Simulation summary

Cu2SiS2Se (space group Imm2); HSE; calculated E_g: 1.31 eV
CaTiF6 (space group Fm-3m, no. 225), +1% uniaxial strain along [110]; HSE; calculated E_g: 7.06 eV
AlBN2 (space group Cm, no. 8), at 4.5 GPa; HSE; calculated E_g: 4.25 eV
orthorhombic BeSiN2 (space group Pna21, no. 33), -1.6% biaxial strain in the (001) plane; HSE; calculated E_g: 6.36 eV
PN2Cl5 (space group P1, no. 1); DD-RSH-CAM; calculated E_g: 6.22 eV
rhombohedral MoB2, at 10 GPa; WC; calculated E_g: 0.00 eV; vs lab value: MoB2 (phase not stated) at ambient pressure: band gap = 0 eV (a metal, no gap)
LiTaPtHg (space group F-43m); HSE; calculated E_g: 1.33 eV
LaInS2 (space group R-3m, no. 166); r2SCAN+rVV10; calculated E_g: 1.78 eV
Na3Pd (space group I4/mmm); HSE; calculated E_g: 0.00 eV
Sn2S3Se (space group P-3m1, no. 164); LDA; calculated E_g: 1.08 eV
ZrS3 (space group P21/m), +2% uniaxial strain along [100], other dimensions held; HSE06+D3; calculated E_g: 1.96 eV; vs lab value: unstrained ZrS3 (P21/m): optical gap = 2.0 eV (rounded literature value)
Mg5ZnO6 (space group P-6m2, no. 187), +2% biaxial strain in the (11-20) plane, other dimensions held; HSE; calculated E_g: 4.22 eV